Q: What does SevenNet-0 (machine-learned potential) give for rock-salt SnSe (space group Fm-3m, #225)?
A: The longitudinal speed of sound in a polycrystal is 3.529 km/s, the transverse speed of sound in a polycrystal is 1.815 km/s and the elastic Debye temperature is 199.8 K.
Experimentally, SnSe (Pnma) has a transverse speed of sound of 1250 m/s (ultrasonic pulse echo). Experimentally, SnSe (orthorhombic distorted rock salt, Pnma) has a Debye temperature of 188 K (300 K). Experimentally, SnSe (α, Pnma) has a longitudinal speed of sound of 2717 m/s, or 2.717 km/s.

Q: What does PBEsol give for NbTaAg2O6 (space group R3, #146) (on the lattice of Na2TaNbO6)?
A: The mean distance to the nearest neighbour is 2.024 Å and the mean distance from the Ag site to its 6 nearest neighbours is 2.558 Å.

Task: estimate the LDA result for Zn3Mg3SSe5 (space group Cm, #8) (+0.75% biaxial strain in the (001) plane).
Answer: hole mass (harmonic mean over directions) 0.351 m_e, energy relative to the unstrained cell 0.875 meV/atom and mean in-plane stress, positive in tension 0.788 GPa

Task: estimate the MACE-MPA-0+D3(BJ) (machine-learned potential) result for SnTiHf2S8 (space group Cm, #8).
Answer: volume 21.0 Å³ per atom

Task: estimate the PBE result for CrAgSe2 (space group R3m, #160) (+0.5% biaxial strain in the (0001) plane).
Answer: lattice constant a 3.774 Å, lattice constant c 20.99 Å, density 6.115 g/cm³, mean distance to the nearest neighbour 2.552 Å, shortest distance from Cr to its first shell of neighbours 2.534 Å and longest distance from Cr to its first shell of neighbours 2.589 Å
When unstrained CrAgSe2 (R3m) is measured, a = 3.691, c = 21.22 Å.

Task: estimate the r2SCAN result for In2TeS (space group Ima2, #46) (+1% uniaxial strain along [100]).
Answer: longest distance from S to its first shell of neighbours 2.501 Å and mean transverse strain -0.272 %

Task: estimate the LDA result for EuGe2 (space group P6/mmm, #191).
Answer: volume 21.3 Å³ per atom

Q: What does PET-OMAD-S (machine-learned potential) give for ZnMgO2 (space group Cm, #8) (+0.75% uniaxial strain along [100])?
A: The energy relative to the unstrained cell is 0.234 meV/atom and the uniaxial stress, positive in tension is 0.855 GPa.

Task: estimate the r2SCAN result for InAlP2 (space group R3m) (+1.2% uniaxial strain along [11-20]).
Answer: hole mass (harmonic mean over directions) 0.292 m_e, energy relative to the unstrained cell 1.120 meV/atom and uniaxial stress, positive in tension 1.292 GPa

Task: estimate the PBE+D3 result for AlPbS2F (space group P4/mmm, #123) (+6.75% shear strain between [001] and [100]) (remark: doubtful).
Answer: lowest optical phonon at the zone centre (negative if imaginary) -56.18 cm⁻¹

Q: What does PBE give for a sheet of WSeTe (+1% biaxial strain in its plane)?
A: The energy relative to the unstrained cell is 2.578 meV/atom and the mean in-plane stress, positive in tension is 1.182 N/m.

Task: estimate the PBEsol+SOC result for hcp Hf (space group P63/mmc).
Answer: density of states within about 0.2 eV of the Fermi level 0.838 states/eV per atom and mean Fermi velocity 3.674 10⁵ m/s

Task: estimate the r2SCAN result for NbSiO4 (space group I4_1md, #109).
Answer: density 5.259 g/cm³, mean distance to the nearest neighbour 1.798 Å, lattice constant a 6.234 Å, lattice constant c 6.013 Å and mean distance from the Nb site to its 6 nearest neighbours 2.037 Å

Q: What does PBEsol give for Zn2Co3Fe3C2 (space group P4mm, #99) (-2% biaxial strain in the (001) plane)?
A: The net magnetic moment is 0.51 μB per atom.

Q: What does PBE give for In2Sc3N5 (space group R-3m, #166)?
A: The mean electron effective mass is 0.62 electron masses.

Q: What does LDA give for CSi7 (space group R3m, #160)?
A: The calculated band gap is 0.00 eV.

Task: estimate the PW91 result for a nanosheet of TaS2 (+2.4% biaxial strain in its plane).
Answer: work function 6.06 eV

Q: What does PBE+D4 give for chalcopyrite InCuTe2 (+0.75% biaxial strain in the (110) plane)?
A: The volume is 30.7 Å³ per atom.
When unstrained InCuTe2 (I-42d) is measured, the volume is 29.33 Å³/atom (diffraction).

Q: What does PET-OMat-S (machine-learned potential) give for WLaSrNaO6 (space group F-43m, #216)?
A: The volume is 15.8 Å³ per atom.

Task: estimate the PBEsol result for M'-YTaO4 (space group P2/c) (+2.4% biaxial strain in the (001) plane).
Answer: volume 12.5 Å³ per atom
In the lab, unstrained YTaO4 (P2/c) shows a volume of 12.22 Å³/atom (diffraction).

Task: estimate the revPBE+D3(BJ) result for SnAuAgMg (space group F-43m, #216).
Answer: formation energy -0.26 eV per atom

Task: estimate the LDA result for Sn3PbO4 (space group Cm, #8) (at 1 GPa).
Answer: volume 16.6 Å³ per atom

Q: What does LAK give for Ta2LiNaS6 (space group Cmmm, #65)?
A: The density of states within about 0.2 eV of the Fermi level is 0.108 states/eV per atom.

Q: What does SevenNet-l3i5 (machine-learned potential) give for TiZr2O6 (space group Immm, #71)?
A: The formation energy is -3.08 eV per atom.

Task: estimate the PBE result for Cu3TeS3Cl (space group R3m, #160) (+1% biaxial strain in the (11-20) plane) (remark: without LO-TO splitting).
Answer: highest zone-center phonon frequency 330 cm⁻¹
Experiment gives unstrained Cu3TeS3Cl (R3m) a highest zone-centre phonon of 359 cm⁻¹ (powder, Raman).

Task: estimate the PBE result for ZnBaSe2 (space group P3m1, #156) (at 1 GPa).
Answer: lattice constant a 4.413 Å, lattice constant c 7.925 Å, density 4.481 g/cm³, mean distance to the nearest neighbour 2.632 Å, shortest distance from Ba to its first shell of neighbours 3.002 Å and longest distance from Ba to its first shell of neighbours 3.201 Å

Q: What does PET-OMat-S (machine-learned potential) give for rutile IrO2 (-2% uniaxial strain along [110])?
A: The lowest optical phonon at the zone centre (negative if imaginary) is 168.3 cm⁻¹.

Task: estimate the PBEsol result for Ge3S2Se (space group P-3m1, #164).
Answer: shear modulus (Hill average) 51.90 GPa, Young's modulus (Hill average) 124.8 GPa, elastic constant C11 135.1 GPa, elastic constant C12 28.36 GPa, elastic constant C13 46.45 GPa and elastic constant C33 115.0 GPa

Q: What does LAK give for FeTaO4 (space group Cmm2) (remark: not the ground state)?
A: The largest spin moment on one atom is 4.203 μB.
As measured, FeTaO4 (P42/mnm) has an ordered moment of 2.96 μB (for Fe, 77 K).

Q: What does PBEsol give for a nanosheet of LaTbTe6 (+0.8% biaxial strain in its plane)?
A: The density of states within about 0.2 eV of the Fermi level is 0.965 states/eV per atom, the spin polarisation near the Fermi level is -71.97 %, the largest spin moment on one atom is 5.874 μB, the energy relative to the unstrained cell is 1.862 meV/atom and the mean in-plane stress, positive in tension is 1.478 N/m.

Q: What does PBE give for LiBiHf2O6 (space group C2/m)?
A: The formation energy is -2.59 eV per atom.

Q: What does PBEsol give for AgEuHfWO6 (space group F-43m) (remark: doubtful)?
A: The density of states within about 0.2 eV of the Fermi level is 0.359 states/eV per atom and the spin polarisation near the Fermi level is 29.65 %.